At the DFT-LDA level, HfMn2 (#194) (-2% biaxial strain parallel to (11-20)) shows a volume of 12.9 Å³ per atom. In the lab, unstrained HfMn2 (P63/mmc) shows a volume of 14.79 Å³/atom (diffraction).
At the DFT (PBEsol) level, CrFeB8 (#10) (+2.4% biaxial (001) strain at constant perpendicular cell length) shows an energy relative to the unstrained cell of 15.22 meV/atom and a mean in-plane stress, positive in tension of 14.01 GPa.
At the MACE-MPA-0 (machine-learned potential) level, AlBN2 (P3m1) shows an elastic constant C44 of 100.1 GPa.
At the PET-OMat-S (machine-learned potential) level, Nb3Mo3PtAl (#25) shows a formation energy of -0.26 eV per atom.
At the rev-vdW-DF2 level, La2GeCl2 (R-3m) shows an elastic constant C33 of 25.15 GPa, an elastic constant C44 of 10.57 GPa and a Poisson's ratio (Hill average) of 0.257.
At the r2SCAN meta-GGA level, Na4SSe (#38) shows a formation energy of -1.18 eV per atom.
At the PET-OMAD-S (machine-learned potential) level, LiCu2 (#164) (remark: without LO-TO splitting) shows a highest zone-center phonon of 402 cm⁻¹.
At the DFT (PBE) level, a freestanding sheet of MoSe2 shows an electron affinity of 3.88 eV.
According to DFT (PBEsol), Pt4SiGe3 (Pm) (+1% biaxial strain in the (100) plane) has a longest distance from Ge to its first shell of neighbours of 2.993 Å and a strain normal to the (100) plane of -1.048 %.
At the vdW-DF2 level, Ge6SiC3 (#160) shows a volume of 19.1 Å³ per atom.
At the DFT (PBE) level, otavite (CdCO3) (R-3c) shows a lattice constant a of 5.013 Å, a lattice constant c of 16.63 Å, a density of 4.746 g/cm³, a mean distance to the nearest neighbour of 1.507 Å, a shortest distance from C to its first shell of neighbours of 1.299 Å and a longest distance from C to its first shell of neighbours of 1.299 Å. Experimentally, CdCO3 (R-3c) has a = 4.92, c = 16.295 Å (powder XRD) and a density of 4.96 g/cm³.
According to r2SCAN+D3(BJ), TiZrS4 (#164) (-1.2% biaxial strain parallel to (0001)) has an energy relative to the unstrained cell of 3.652 meV/atom and a mean in-plane stress, positive in tension of -2.192 GPa.